Simulation summary

Crystal, Space group, Case, Method, Remark, Result, measured
ScInAl2O6, "R3, No. 146", -, MACE-MPA-0 (machine-learned potential), -, ΔE_f -2.85 eV/atom, -
L12-ordered CuAu3, -, -, RPBE, doubtful, electronic density of states near the Fermi level (within about 0.2 eV) 0.349 states/eV per atom; average Fermi velocity 8.782 10⁵ m/s, -
HfTaNbN3, "Imm2, No. 44", pressurized to 4 GPa, PET-OMat-S (machine-learned potential), -, mean atomic volume 11.1 Å³/atom, -
TaVN2, "P3m1, No. 156", pressurized to 1.5 GPa, PBEsol, -, mean atomic volume 11.5 Å³/atom, -
anti-K2NiF4-type Ca4As2O, -, uniaxial strain ε = +1% along [001], PBEsol, -, cell parameter a 4.500 Å; cell length c 15.43 Å; density ρ 3.466 g/cc; average nearest-neighbour interatomic distance 2.564 Å; shortest center-to-vertex distance in the O coordination polyhedron 2.250 Å; maximum first-shell O–neighbour separation r_max 2.250 Å, unstrained Ca4As2O (I4/mmm): a = 4.537 Å
β-PbO2, -, -3% axial strain along [001] at fixed cross-section, PW91, without LO-TO splitting, top zone-centre optical mode 602 cm^-1, unstrained PbO2 (P42/mnm): highest zone-centre phonon 653 cm⁻¹ (Raman)
Li3As, "Fm-3m, No. 225", -, PBE0, -, theoretical smallest direct gap 3.928 eV, -
WMo3N4, "C2/m, No. 12", +3% axial strain along [010] at fixed cross-section, r²SCAN, -, average nearest-neighbour interatomic distance 2.174 Å; shortest center-to-vertex distance in the N coordination polyhedron 2.161 Å; maximum first-shell N–neighbour separation r_max 2.240 Å, -
Ga2AlAsSb2, "Imm2, No. 44", -, r²SCAN, -, mean atomic volume 26.8 Å³/atom, -
CdZrN2, "R-3m, No. 166", -, PBE, -, C33 257.0 GPa; C44 19.55 GPa; Poisson's ratio (Voigt–Reuss–Hill average) 0.351, -
Ba2NbSnO6, "P4/mmm, No. 123", under biaxial strain of +1.5% in the (001) plane, PBE, -, electronic density of states near the Fermi level (within about 0.2 eV) 0.109 states/eV per atom; average of the two in-plane principal stresses (tension taken as positive) 4.013 GPa, -
2H-ZnS, -, -3.6% axial strain along [11-20] at fixed cross-section, PBEsol, -, average electron effective mass 0.18 m0, unstrained ZnS (P63mc): electron mass 0.28 m_e (experimental value quoted from Madelung's 1992 compilation)
KYHf2O6, "Amm2, No. 38", -, r²SCAN, doubtful, average electron effective mass 1.02 m0, -
Nb2S5, "C2/m, No. 12", -, SevenNet-l3i5 (machine-learned potential), -, Voigt–Reuss–Hill shear modulus 7.89 GPa; Hill-averaged Young's modulus 21.58 GPa, -
GaAlPSb, "P3m1, No. 156", -, rVV10, -, density ρ 4.006 g/cc; average nearest-neighbour interatomic distance 2.483 Å; cell parameter a 4.163 Å; cell length c 6.890 Å; ⟨d⟩ from the P site to its 4 NNs 2.484 Å, -
NaBiRu2O6, "P4mm, No. 99", -, WC, doubtful: it includes the strain energy of another functional's geometry, ΔE_f -1.16 eV/atom, -